Simulation summary

[r2SCAN meta-GGA] AgZnVO4 (space group I-4, tetragonal), biaxial ε∥ = +1.6%, (100) plane: E(ε) − E(0) = 1.663 meV atom⁻¹, mean biaxial stress (tension positive) = 1.098 GPa
[r2SCAN+rVV10] CrTi2SiC4 (space group P3m1): magnetic moment = 0.25 Bohr magnetons per atom
[PBEsol+SOC] Ac2SeSBr2 (space group P-4m2, tetragonal): enthalpy of formation = -2.14 eV per atom
[rev-vdW-DF2] AuAlS2 (space group Pccm): lowest optical-branch frequency at the BZ center (negative for an imaginary mode) = 39.73 cm⁻¹
[PET-MAD-S 1.6 (machine-learned potential)] Ti2ZrVGe2 (space group P-4m2, tetragonal): V/N = 16.8 Å^3/atom
[DFT-LDA] RbCs2NbO4 (space group I-42m): average electron effective mass = 0.51 mₑ
[DFT (PBEsol)] VGaO2 (space group R-3m, rhombohedral): second-order elastic constant C13 = 19.93 GPa, second-order elastic constant C33 = 271.2 GPa, second-order elastic constant C44 = 54.06 GPa, Poisson's ratio from the Hill-averaged bulk and shear moduli = 0.271, polycrystalline longitudinal sound velocity = 5.408 km/s, shear sound speed (polycrystalline) = 3.031 km/s
[SevenNet-l3i5 (machine-learned potential)] VGaCo2 (space group P4/mmm, tetragonal): enthalpy of formation = -0.19 eV per atom [observed: VGaCo2 (Fm-3m): formation enthalpy = -113.6 kJ/mol, or -0.2943 eV/atom (powder, 298 K, high-temperature direct synthesis calorimetry)]
[DFT (PBEsol)] CaCd5As4 (space group P-3m1, trigonal): lowest optical-branch frequency at the BZ center (negative for an imaginary mode) = 33.00 cm⁻¹
[SevenNet-l3i5 (machine-learned potential)] Hf2TiO6 (space group C2/m): shear sound speed (polycrystalline) = 2.840 km/s, Debye temperature ΘD from the average sound velocity = 395.3 K
[r2SCAN meta-GGA] ThSi2-type YSi2 (space group I41/amd): unit-cell parameter a = 3.977 Å, lattice constant c = 14.55 Å, ρ_calc = 4.187 g/cm3, average nearest-neighbor distance ⟨dNN⟩ = 2.582 Å, shortest Y–X distance (X in the first shell) = 3.057 Å, longest Y bond length in the first coordination shell = 3.148 Å [observed: a = 4.04, c = 13.42 Å (alpha-ThSi2 type), density = 4.39 g/cm³ (tetragonal, theoretical density)]
[DFT (PBEsol)] CdMg3S2Te2 (space group Pm, monoclinic): V/N = 28.0 Å^3/atom